Computed values

Compound; Symmetry; Case; Method; Remark; Result; observed
V3W; P4/mmm; -; HSE06; -; computed electronic band gap 0.0 eV; -
Ru3RhSn8; P422; +2% (100) biaxial strain, out-of-plane dimension fixed; HSEsol+SOC; -; computed electronic band gap 0.0 eV; -
Sr2MoH2; Fmmm; -; optB88-vdW; -; net spin moment 0.8 μ_B/atom; -
TiMnNiAl; F-43m; -; r²SCAN; -; D(E) averaged from about 0.2 eV below to about 0.2 eV above EF 0.105 states/eV per atom; -
HfZr2S3Se3; P3m1; -; rVV10; -; "harmonic mean of the directional hole effective masses 0.357 m_0; Voigt–Reuss–Hill shear modulus 23.50 GPa; polycrystalline Young's modulus (Hill) 58.32 GPa; elastic tensor component C11 120.7 GPa; elastic tensor component C12 26.39 GPa"; -
ordered Mg0.5Zn1.5Ag; P6/mmm; -; HSE06; -; computed electronic band gap 0.0 eV; -
zinc aluminate spinel; Fd-3m; -0.75% axial strain in the [110] direction; HSE06; without LO-TO splitting; top zone-centre optical mode 787 cm^-1; unstrained ZnAl2O4 (Fd-3m): highest zone-centre phonon 758 cm⁻¹ (single crystal, Raman)
RbPbIrH6; F-43m; -; HSE06; -; computed min. direct gap 3.215 eV; -
Cs2KRhH6; Fm-3m; -; LDA; without LO-TO splitting; top zone-centre optical mode 1891 cm^-1; -
NaHClBr; Cm; -; GGA-PBEsol; -; bulk elastic modulus 13 GPa; -
Zr2AlC; R-3m; -; r²SCAN; -; electrical resistivity at 300 K 24 μΩ·cm; -
KGdPo2; P6_3/mmc; -; SCAN+rVV10; -; largest on-site spin moment 6.904 μB; -
LiAl2NbO6; R3; -; MACE-MPA-0 (machine-learned potential); -; lowest zone-center optical phonon frequency (negative if imaginary) 202.6 cm^-1; -
SrCuO2; Cmcm; at 2.5 GPa; optB88-vdW; -; D(E) averaged from about 0.2 eV below to about 0.2 eV above EF 0.176 states/eV per atom; -
lanthanum niobate (LaNbO4); I4_1/a; -; HSE06; -; ΔHf -3.3 eV per atom; -
indium monoselenide (InSe); R-3m; -; rVV10; -; lowest zone-center optical phonon frequency (negative if imaginary) 38.04 cm^-1; -
TaReS3Te; P3m1; -; r2SCAN+D3(BJ); doubtful; bulk elastic modulus 50 GPa; -
Cs2ZnGeTe4; I-42m; -; HSE06; -; computed min. direct gap 1.961 eV; -
ScTi3N4; Pm-3m; -; OFR2; -; volume 10 A^3/atom; -
Sr6AsP3; Cm; -; HSE06; doubtful: it relaxed to a cell whose proportions differ from the given one's by over 8%; "transverse acoustic velocity vT in polycrystalline form 2.040 km/s; ΘD (elastic) 213.3 K"; -
LiBa2NbO6; Fm-3m; -; MACE-MPA-0 (machine-learned potential); -; volume 14 A^3/atom; -
BaSbO3; R-3; -; HSE06; -; computed electronic band gap 1.6 eV; BaSbO3 (breathing-distorted cubic perovskite, Fm-3m): smallest direct gap 2.54 eV (powder, 300 K, diffuse reflectance spectroscopy)
Zr4InC2S; P-6m2; -; GGA-PBEsol; -; bulk elastic modulus 148 GPa; -
BaTa2F6; P-31m; -; M06-SX; -; volume 15 A^3/atom; -